With r2SCAN, we obtain for the (010) surface of Y₂Rh₂In (Immm) (8.7 Å thick film) a surface energy per unit area of 1.51 J/m².

With LDA, we obtain for a (100) film of Ti2Al3 (about 8 Å thick ({110} on the underlying cubic axes), with Mg for the outermost Al) a density of states within about 0.2 eV of the Fermi energy of 0.959 states/eV per atom.

With r2SCAN, we obtain for Ta₈CuN₉ (R3m) (two solute atoms far from each other) a density of states within about 0.4 eV of the Fermi energy of 0.261 states/eV per atom and an E(pair) − E(isolated defects) of -0.014 eV.

Calculations on the (112̄0) surface of TaVMoC₂ (R3m) (9.1 Å thick film) with HSE06 yield a density of states within about 0.2 eV of the Fermi energy of 0.411 states/eV per atom.

Calculations on Hf₄TeS₃H₄Br₄ (R3m) with rev-vdW-DF2 yield a ΔE_f of -1.27 eV atom⁻¹.

Calculations on Mn substituting for Zn (site 2 of 3) in Cd3HgZn3Te7 (Cm) (1 in 9) with PBEsol yield a total spin moment per cell of 5 Bohr magnetons and a max. atomic spin moment m_s of 4.217 Bohr magnetons.

Calculations on the (110) surface of Zr₂AuAg (P4/mmm) (8.6 Å thick film) with PBEsol yield a surface energy per unit area of 1.58 J/m².

With HSE06, we obtain for a neutral Al vacancy (site 1 of 5) in In₂Al₅P₂As₅ (Cm) (42-site supercell) a computed widest band gap in the vicinity of the Fermi level of 1.410 eV and a computed HOMO-LUMO energy gap ΔE_HL of 0.000 eV.

Calculations on Br substituting for O (4-fold site) in fergusonite YNbO4 (C2/c) (1 in 16) with DD-RSH-CAM yield a computed widest band gap in the vicinity of the Fermi level of 3.193 eV, a computed HOMO-LUMO energy gap ΔE_HL of 2.444 eV, a total spin moment per cell of 1 Bohr magnetons and a max. atomic spin moment m_s of 0.766 Bohr magnetons. Measurements on undoped YNbO4 (monoclinic fergusonite, C2/c) find a band gap of 4.55 eV (powder, UV-vis diffuse reflectance).

Calculations on Hf₈Ni₄AsP₃ (Cm) with PBEsol yield an atomic volume of 16.0 Å^3/atom.

Calculations on the (10-10) surface of TiTa6Nb2 (P-3m1) (8.0 Å film) with PBEsol yield a work function φ of 4.03 eV.

With HSE06, we obtain for the (100) surface of SrRuSb2 (P4/nmm) (4.4 Å film) a computed E_g of 0.68 eV.

Calculations on a (001)-cut slab of KHgSe (film thickness ~7 Å, plane indexed on the ordered lattice, Cs replacing the outermost K atoms) with HSE06@PBE yield a computed smallest valence-to-conduction band gap at the same k-point of 1.802 eV.

Calculations on the (100) surface of TiMoVO₆ (P4₂nm) (7.0 Å thick film) with r2SCAN yield a CBM depth below vacuum of 5.63 eV.

Calculations on a K substitutional on Na in NaBi₂ (Fd3̄m) (K doping level: 6.25%) with r2SCAN+D3(BJ) (remark: doubtful) yield a density of states within about 0.4 eV of the Fermi energy of 0.279 states/eV per atom.

With HSE06, we obtain for SrPb₂F₆ (Immm) a computed widest band gap in the vicinity of the Fermi level of 5.871 eV and a computed HOMO-LUMO energy gap ΔE_HL of 5.871 eV.

Calculations on neutral interstitial Sn in V₂SnO₆ (P3̄1m) (27-site supercell) with r2SCAN+rVV10 yield a density of states within about 0.4 eV of the Fermi energy of 0.261 states/eV per atom, a degree of spin polarisation around E_F of 88.93 %, a total spin moment per cell of 10 Bohr magnetons and a max. atomic spin moment m_s of 1.512 Bohr magnetons.

With r2SCAN, we obtain for the (112̄0) surface of NaRhSe₂ (R3̄m) (9.4 Å thick film) (remark: doubtful: the gap is so narrow that the bands may be crossed or inverted) a computed smallest valence-to-conduction band gap at the same k-point of 0.221 eV.

Calculations on the (010) surface of PbCuF4 (C2/m) (5.7 Å film) with HSE06 (remark: doubtful: the cells may differ in a second way, such as a distortion that only some of them made, so their differences needn't come from the stated change) yield a valence band maximum below the vacuum level of 8.48 eV.

With r2SCAN, we obtain for RbCeSe₂ (R3̄m) a total magnetic moment per atom of 0.25 Bohr magnetons per atom.

With BLYP, we obtain for a two-dimensional (2D) nanosheet of Si₂Se a CBM depth below vacuum of 4.28 eV.

With LDA, we obtain for the (110) surface of CuSnSb2 (I-42d) (4.3 Å film) (remark: doubtful) a density of states within about 0.2 eV of the Fermi energy of 0.749 states/eV per atom.

Calculations on a neutral Zn vacancy (site 1 of 2) in Zn₃Al (I4/mmm) (32-site supercell) with BEEF-vdW yield a density of states within about 0.4 eV of the Fermi energy of 0.320 states/eV per atom.

Calculations on Mg2NiO3 (P-3m1) with r2SCAN+rVV10 yield a total magnetic moment per atom of 0.33 Bohr magnetons per atom.